- YScO3 (P6_3/mmc): r2SCAN calculated E_g (direct) 3.719 eV
- alpha-quartz GeO2: PBE energy relative to the Pbcn phase -44.41 meV per atom
- thortveitite-type Cd2As2O7, -0.75% biaxial strain parallel to (001): PBE ΔE vs. the undeformed cell 0.513 meV per atom, mean in-plane normal stress in the tension-positive convention -0.731 GPa
- Na2PdC2 (P-3m1), +2% (0001) biaxial strain, out-of-plane dimension fixed: GLLB-SC calculated band gap 2.3 eV; vs measured: unstrained Na2PdC2 (P-3m1): smallest direct gap = 2.09 eV (powder, diffuse reflectance)